compound, space group, case, method, remark, result, measured
Ga5PBi2Sb2, R3m, -, HSE12s, -, N(E) within ~0.2 eV of E_F 0.034 states/eV per atom, -
phi-AgIn2, -, -, WC, -, N(E) within ~0.2 eV of E_F 0.402 states/eV per atom, -
CaLuTeSe, R3m, -, PET-OMat-S (machine-learned potential), -, lowest optical-branch frequency at the BZ center (negative for an imaginary mode) 110.0 cm^-1, -
Ruddlesden-Popper Ba2ZrO4, I4/mmm, at 9 GPa, rigid-ion Morse (force field), -, mean atomic volume 15.9 Å³/atom, Ba2ZrO4 (I4/mmm) at ambient pressure: volume 17.16 Å³/atom (diffraction)
Sn2As2Te5, "P-3m1, #164", ε_biax = -2% in the (0001) plane, HSE06, -, calculated electronic band gap 0.27 eV, -
Hf2SnS4Se2, "P3m1, #156", -, r2SCAN+D3(BJ), without LO-TO splitting, top zone-centre optical mode 341 cm^-1, -
PbSH2, Cm, -, r2SCANh, -, calculated smallest valence-to-conduction band gap at the same k-point 3.114 eV, -
Na2PtI2Br4, "P-1, #2", -, r²SCAN, doubtful: it includes the strain energy of another functional's geometry, heat of formation -1.07 eV per atom, -
TaHfWMo, "F-43m, #216", -, AM05, -, heat of formation -0.01 eV per atom, -
CoPt5Fe2, "I4/mmm, #139", -, BEEF-vdW, -, heat of formation -0.18 eV per atom, -
NbN, "Fm-3m, #225", -, PBEsol, -, mean atomic volume 10.5 Å³/atom, volume 10.50 Å³/atom (diffraction)
HfV2WO10, "P4, #75", -, PBEsol, doubtful, direction-averaged optical dielectric constant 5.459; polarization-averaged long-wavelength refractive index 2.337, -
Li2Ag2TiSe4, "C222, #21", -, r2SCAN+rVV10, -, effective mass of electrons 1.39 m_0, -
N2H8AtCl, F-43m, at 3 GPa, HSE06, -, calculated electronic band gap 5.05 eV, -
Ag3Si2, "R-3m, #166", -, SevenNet-l3i5 (machine-learned potential), -, lowest optical-branch frequency at the BZ center (negative for an imaginary mode) 30.92 cm^-1, -
RaIn2H6, "R3m, #160", -, r2SCAN+SOC, -, mean atomic volume 20.8 Å³/atom, -
Ba2Zn2AsSbF2, "P4mm, #99", "uniaxial ε_[100] = -1.5%, ε_⊥ = 0", r²SCAN, doubtful: the gap is so narrow that the bands may be crossed or inverted, calculated electronic band gap 0.10 eV, -
Sc3LiAl2, "P4/mmm, #123", -, PBEsol, -, second-order elastic constant C44 62.56 GPa; Hill-averaged Poisson ratio 0.240; longitudinal wave speed c_L in a polycrystal 5.987 km s⁻¹; v_t (polycrystal) 3.500 km s⁻¹; elastic-constant Debye temperature T_D 429.8 K, -
Al2CO, P-4m2, -, r²SCAN, -, unit-cell edge length a 3.272 angstrom; c 4.133 angstrom; calculated density 3.075 g/cm³; ⟨d_NN⟩ 1.924 angstrom; shortest center-to-vertex distance in the C coordination polyhedron 1.912 angstrom; longest C–neighbour distance in the first coordination sphere 1.912 angstrom, "Al2CO (wurtzite type, P63mc): density 3.09 g/cm³ (X-ray density, x-ray diffraction)"
AgSnGaF6, "P312, #149", ε_biax = -3% in the (11-20) plane, HSE06+BSE, -, binding energy of the first direct exciton 1.609 eV, -
K3TaS2Se2, "Fmm2, #42", -, PET-OMAD-S (machine-learned potential), -, bulk modulus B 17 GPa, -
L12 CrPd3, -, strained +2.25% in shear between [110] and [001], SevenNet-0 (machine-learned potential), not the ground state; without LO-TO splitting, top zone-centre optical mode 183 cm^-1, -
SrMn2Sb2, "P-3m1, #164", ε_biax = -2% in the (0001) plane, HSE06, not the ground state; doubtful: it relaxed to a cell whose proportions differ from the given one's by over 8%, net spin moment 2.00 Bohr magnetons per atom, -
HfPtSi, F-43m, at 5 GPa, r²SCAN, -, unit-cell edge length a 6.009 angstrom; calculated density 12.30 g/cm³; ⟨d_NN⟩ 2.602 angstrom; shortest center-to-vertex distance in the Hf coordination polyhedron 2.602 angstrom; longest Hf–neighbour distance in the first coordination sphere 2.602 angstrom; ΔV/V -2.627 %, -
WAlO4, "C2/m, #12", ε_biax = -1% in the (001) plane, HSE06, without LO-TO splitting, top zone-centre optical mode 918 cm^-1, -
TiIrRhCd, "F-43m, #216", -, HSE06, -, bulk modulus B 214 GPa, -
Sc2TaPt3, "Immm, #71", -, HISS, without LO-TO splitting, top zone-centre optical mode 239 cm^-1, -
Ta2VCrCo2, "C2/m, #12", -, PBEsol, -, N(E) within ~0.2 eV of E_F 1.391 states/eV per atom; G_H 105.7 GPa; E_Hill 278.5 GPa; Hill-averaged Poisson ratio 0.317; longitudinal wave speed c_L in a polycrystal 5.655 km s⁻¹; v_t (polycrystal) 2.927 km s⁻¹, -
D022 NbNi3, -, -, vdW-DF-cx, -, N(E) within ~0.2 eV of E_F 0.422 states/eV per atom; average v_F 4.020 10⁵ m/s, -
MgIn2SnAs4, "I-42m, #121", P = 2 GPa, SCAN, -, calculated electronic band gap 0.60 eV, -
SrZn5, "P6/mmm, #191", -, r²SCAN, -, calculated electronic band gap 0.00 eV, -
LaZn2AlGe, "Imm2, #44", -, WC, -, N(E) within ~0.2 eV of E_F 0.372 states/eV per atom, -